crystal; symmetry; case; functional; remark; result; expt.
Au5InSn6; P-3m1; -; HSE; -; density of states within about 0.4 eV of the Fermi energy 0.292 states/eV per atom; -
Hf3RhAu2Al3; P-62m; (10-10) surface, 5.8 Å film; PBEsol+DMFT; -; "largest persistent d-electron local moment in the paramagnet 0.000 Bohr magnetons; maximum short-time (τ = 0) d-shell moment 1.207 Bohr magnetons; effective mass enhancement 1.003"; -
PbCd7S8; Amm2; -; r²SCAN; -; "unit-cell edge length a 8.453 Å; length of lattice vector b 8.436 Å; c-axis lattice parameter 11.90 Å"; -
(010) Mg2CdSe3 surface; Cc; 12.7 Å film; HSE; -; calculated smallest valence-to-conduction band gap at the same k-point 3.077 eV; -
Ca2YAg; P4mm; neutral Y vacancy defect, 32-atom cell; r²SCAN; -; density of states within about 0.4 eV of the Fermi energy 0.985 states/eV per atom; -
MoN; P3m1; Cr substituting for Mo, 1 in 18; r²SCAN; -; ΔE_sub -0.58 eV; -
AgC4NH3I; P-1; -; r2SCANh; -; "calculated largest energy gap near the Fermi level 2.479 eV; calculated energy gap between occupied and unoccupied states 2.479 eV"; optical gap = 2.92 eV (powder, diffuse reflectance)
NaHClBr; Cm; -; GGA-PBEsol; -; "hole effective mass (harmonic mean over directions) 1.876 m₀; Hill shear modulus 2.76 GPa; Hill Young's modulus E_H 7.76 GPa; Poisson's ratio from the Hill-averaged bulk and shear moduli 0.408; longitudinal sound velocity v_l (polycrystalline) 2.779 km s⁻¹"; -
SrMg2Rh; Cmcm; (001) surface, 16.0 Å film; GGA-PBEsol; -; density of states within about 0.2 eV of the Fermi energy 0.492 states/eV per atom; -
CoO; P6_3mc; -; GGA-PBEsol; not the ground state; calculated band-gap energy 0.00 eV; -
Y2Zn2Al; P4/mbm; -; r²SCAN; -; "unit-cell edge length a 7.009 Å; c-axis lattice parameter 4.406 Å; ρ_calc 5.149 g/cc; average nearest-neighbor distance ⟨d_NN⟩ 2.740 Å; closest atom–atom distance 2.513 Å"; -
CdHg4SeTe4; Imm2; (010) surface, 9.1 Å film; PET-OMAD-S+D3(BJ) (machine-learned potential); -; E_surf 0.39 J/m2; -